First-principles data

HSE gives K2NiF4-type Sr2FeO4 (spins up-down-up-down) a largest single-site spin moment (m_max) of 3.452 μB. Experimentally, Sr2FeO4 (I4/mmm) has an ordered moment of 3.5 μB (for Fe, the largest in a cycloid that falls to 1.9 μB, at 1.8 K, by neutron diffraction, on a powder).
GGA-PBEsol predicts that CrCdO6I in P-31c has a largest single-site spin moment (m_max) of 2.553 μB and an energy relative to the P312 ordering of -0.197 meV per atom.
GGA-PBEsol gives Pu3Sn in P4mm (+0.5% biaxial strain in the (100) plane) (remark: doubtful: the result may have an error that comes from the set-up or the analysis) a largest single-site spin moment (m_max) of 5.015 μB.
TPSSh gives K2UF6 in P-62m a largest single-site spin moment (m_max) of 1.957 μB.
rev-vdW-DF2 gives BiFeO3 in P4mm (+2.4% uniaxial strain along [110], other dimensions held) a largest single-site spin moment (m_max) of 3.685 μB, an E_strained − E_unstrained of 4.563 meV per atom and a σ (uniaxial, tension positive) of 4.933 GPa. In the lab, unstrained BiFeO3 (R3c) shows an ordered moment of 3.8 μB (for Fe, approximate).
HSE06+D3(BJ) gives CuF3 in C2/m a largest single-site spin moment (m_max) of 1.185 μB.
MN15 gives C4H8CuN2O4 in P2_1/c (at 2 GPa) a largest single-site spin moment (m_max) of 0.685 μB.
r2SCAN0 predicts that GdCuF6 in R-3m (on the lattice of LaCuF6) has a largest single-site spin moment (m_max) of 6.806 μB.
r²SCAN predicts that Ba2Fe2O5 in P4/mmm (spins up-down-up-down) has a largest single-site spin moment (m_max) of 3.620 μB. As measured, BaFeO2.5 (monoclinic vacancy-ordered perovskite, P21/c) has an ordered moment of 3.8 μB (for Fe, 300 K, neutron powder diffraction).
HSE predicts that Nb3VAs4Te4 in C2 (at 2 GPa) has a largest single-site spin moment (m_max) of 2.220 μB.
HSE06+D3(BJ) gives RhSeSO8 in Cm (at 8 GPa) a largest single-site spin moment (m_max) of 0.553 μB.
HSE predicts that Rb2MnFeC6N6 in Fm-3m (-0.5% uniaxial strain along [111]) has a largest single-site spin moment (m_max) of 1.003 μB.
r²SCAN gives Ca2RuSbO6 in C2/m a largest single-site spin moment (m_max) of 0.817 μB.
HSE predicts that CuInCr4Se8 in F-43m (spins parallel) has a largest single-site spin moment (m_max) of 3.124 μB.
PBEsol+SOC predicts that GdNbO4 in I41/a (-1.2% biaxial strain in the (001) plane) has a largest single-site spin moment (m_max) of 6.741 μB and a largest magnitude of the atomic orbital moment μL of 0.014 μB.
GGA-PBEsol gives MnRe2O8 in P-3m1 (+1.5% biaxial strain in the (0001) plane, other dimensions held) (remark: not the ground state) a largest single-site spin moment (m_max) of 4.686 μB.
r²SCAN predicts that Pt2FeNi2Si2 in C2/m (spins parallel) has a largest single-site spin moment (m_max) of 2.751 μB.
HSE predicts that K2FeSe2 in Ibam has a largest single-site spin moment (m_max) of 3.540 μB.
HSE gives RbMgCrF6 in P312 a largest single-site spin moment (m_max) of 2.397 μB.
GGA-PBEsol predicts that Ca2ScRuO6 in C2/m (remark: doubtful: differences from other cells or methods may come from unequal k-meshes, smearings or other settings) has a largest single-site spin moment (m_max) of 1.442 μB.
DFT-LDA gives α-O in C2/m (started as C2/m) a largest single-site spin moment (m_max) of 0.564 μB.
DFT-LDA gives PbMoF6 in P312 a largest single-site spin moment (m_max) of 1.625 μB.
r²SCAN gives C4H12Cl2CoN20 in P4nc (at 8 GPa) a largest single-site spin moment (m_max) of 0.877 μB.
PBE+U predicts that EuReNO2 in I4/mcm has a largest single-site spin moment (m_max) of 6.700 μB.
PBEsol+U predicts that LiCrS2 in C2/m (at 3 GPa) has a largest single-site spin moment (m_max) of 2.780 μB. As measured, LiCrS2 (phase not stated) at ambient pressure has an ordered moment of 2.26 μB (for Cr, 4.2 K).
GGA-PBEsol gives CrNi3Al2 in Cmmm (spins up-up-down) a largest single-site spin moment (m_max) of 2.496 μB, a density of states within about 0.4 eV of the Fermi energy of 0.787 states/eV per atom and a spin polarization P close to the Fermi level of 2.80 %.
r²SCAN gives NiF3 in R-3 a largest single-site spin moment (m_max) of 1.560 μB.
r²SCAN gives Ba2Al3FeO8 in P3 a largest single-site spin moment (m_max) of 3.806 μB.
PBEsol0 predicts that BaNiTe2O8 in R-3 (spins 120° spiral) has a largest single-site spin moment (m_max) of 1.682 μB and a total energy relative to the ferromagnetically initialised calculation of 0.494 meV per Ni atom.
r²SCAN gives V3Se4 in P-1 (remark: doubtful: it relaxed to a cell whose proportions differ from the given one's by over 8%) a largest single-site spin moment (m_max) of 2.369 μB.
BLYP gives Ag2MnSeO6 in R3 (spins up-up-down) a largest single-site spin moment (m_max) of 2.451 μB and a ΔE vs. the calculation with initially parallel spins of -1.335 meV per Mn atom.
BEEF-vdW gives Ta4VCo5 in P4/mmm (remark: doubtful) a largest single-site spin moment (m_max) of 0.002 μB.